Simulation summary

In experiments on SnO (P4/nmm), the band gap is 0.7 eV. At the HSE06 level, stannous oxide (Pca2_1) shows a theoretical electronic band gap of 2.35 eV.
According to HSE06, H3 Li1 Na2 S3 (Cm) has a theoretical electronic band gap of 4.57 eV.
According to r2SCAN, Li2 Ru1 Si1 (P4/nmm) has a theoretical electronic band gap of 0.00 eV.
At the HSE06 level, RbAuTe2 (P4/mbm) shows a theoretical electronic band gap of 1.29 eV.
In the lab, TlSbSe2 (monoclinic, P21) shows a band gap of 0.82 eV (single crystal). At the HSE06 level, TlSbSe2 (C2/c) shows a theoretical electronic band gap of 1.25 eV.
According to DD-r2SCANH with spin-orbit coupling, Sr3Sc2O5I2 (Cmcm) has a theoretical electronic band gap of 6.07 eV.
At the r2SCAN level, titanium monoxide (Pm-3m) shows a theoretical electronic band gap of 0.00 eV.
As measured, KBr (Fm-3m) has a band gap of 7.5 eV (NaCl structure, approximate value). At the G0W0 with spin-orbit coupling level, rocksalt potassium bromide (Fm-3m) shows a theoretical electronic band gap of 7.40 eV.